Simulation summary

formula	symmetry	case	functional	remark	result	measured
AuLaO3	Ama2	-	MACE-MPA-0 (machine-learned potential)	-	volume 15.6 Å³ per atom	AuLaO3 (Pbcm): volume = 15.02 Å³/atom (diffraction)
HgMn2Mg3Te6	P3m1	-	MACE-MPA-0 (machine-learned potential)	not the ground state	formation energy -0.53 eV per atom	-
Au5Cu	P-62m	on the lattice of Au5Ag	r2SCAN meta-GGA	-	resistivity times mean free path, ρλ (along c) 10.06 10⁻¹⁶ Ω m²	-
CaBa2Cl6	P-62m	-	DFT-LDA	doubtful: it includes the strain energy of another functional's geometry	formation energy -2.72 eV per atom	-